crystal	symmetry	system	method	remark	result	lab value
cadmium aluminum oxide (CdAl$_{2}$O$_{4}$)	Imma	-	r2SCAN	-	formation energy per atom -2.51 eV atom⁻¹	CdAl2O4 (phase not stated): formation enthalpy -458.8 kcal/mol (298 K)
Co2Sn3Pb	Pn-3m	-	PET-OMat-S (machine-learned potential)	-	bulk elastic modulus 78 GPa	-
TaCrNi$_{2}$O$_{6}$	R3	-	OFR2	-	highest spin magnetic moment among all atomic sites 2.726 μ_B	-
Ge$_{7}$S$_{2}$SeTe$_{4}$	R3m	+0.8% (0001) biaxial strain	r2SCAN	-	ε$_{zz}$ (z normal to the (0001) plane) -1.038 %	-
ZnLiNaS$_{2}$	P3m1	+0.75% (0001) biaxial strain	BLYP+D3	-	average electron effective mass 0.21 m_0	-
HfBa$_{2}$GeO$_{6}$	P4/mmm	-	GW (G0W0 from HSE06)	-	calculated E$_{g}$ (direct) 5.602 eV; median optical transition energy E$_{med}$ 12.07 eV	-
PbS	Pm-3m	at 6 GPa	r2SCAN	doubtful	electronic density of states near the Fermi level (within about 0.2 eV) 0.290 states/eV per atom	-
Mg2SnSiN4	I-4	-3% biaxial strain in the (001) plane	r2SCAN	-	static dielectric constant ε$_{0}$ 8.6	-
W$_{2}$GePt$_{3}$	Cm	-	PBEsol	-	electronic density of states near the Fermi level (within about 0.2 eV) 0.573 states/eV per atom	-
NiCo$_{3}$Ir	Imm2	-	PET-OMat-S (machine-learned potential)	-	cell volume per atom 11.6 Å³ per atom	-
Hg$_{2}$Mg$_{2}$SSe$_{3}$	R3m	-	B1WC	-	calculated band gap E$_{g}$ 0.90 eV	-
AlCoFe$_{2}$C	P4/mmm	external pressure of 6 GPa	rev-vdW-DF2+SOC	-	net magnetic moment μ 0.12 μB/atom	-
SnSeTe	C2/m	+0.5% biaxial strain in the (100) plane	r2SCAN	doubtful: the average over energy may be far from the value at the Fermi level itself, and can even change the other way	electronic density of states near the Fermi level (within about 0.2 eV) 0.377 states/eV per atom	-
Ba6SnO8	Fm-3m	-	SevenNet-0 (machine-learned potential)	-	longitudinal wave velocity of the polycrystalline aggregate 4.568 km s⁻¹; transverse elastic wave velocity in the polycrystal 2.540 km s⁻¹; Debye temperature from elastic wave velocities 303.0 K	-
CrBiI$_{6}$	C2	-	r2SCAN+rVV10	-	average first-shell bond length around the I site 2.757 Å	-
In2Al4P5Sb	P3m1	+0.5% biaxial strain in the (10-10) plane	vdW-DF-cx	-	calculated E$_{g}$ (direct) 0.594 eV	-
Au$_{3}$PS$_{4}$	I$\bar{4}$2m	-	optB88-vdW	-	electronic density of states near the Fermi level (within about 0.2 eV) 0.076 states/eV per atom	-
Co$_{2}$Ti$_{4}$ScY	Pm	external pressure of 10 GPa	r2SCAN	-	cell volume per atom 16.3 Å³ per atom	-
Al$_{5}$AuMoNb	Pmm2	-	HSE06	without LO-TO splitting	highest optical phonon frequency at Γ 381 cm^-1	-
PtZr$_{3}$Hf$_{3}$Sb$_{2}$	P$\bar{6}$2m	+2% equibiaxial strain in (0001), other strain components zero	PBEsol	-	calculated band gap E$_{g}$ 0.00 eV	-
Na$_{2}$AgCl$_{3}$	P$\bar{3}$m1	-	LDA	-	average electron effective mass 0.36 m_0	-
Pd$_{3}$NiCo$_{2}$	P3m1	lattice parameters set to Co$_{2}$NiCu$_{3}$ values	PBEsol	-	net magnetic moment μ 0.83 μB/atom	-
VTa3B4	Pmm2	-	RPA@r2SCAN	-	formation energy per atom -0.84 eV atom⁻¹	-
hexagonal dipalladium silicide	-	-3% (11$\bar{2}$0) biaxial strain	HSE06	-	cell volume per atom 13.8 Å³ per atom	unstrained Pd2Si (P-62m): volume 13.94 Å³/atom (diffraction)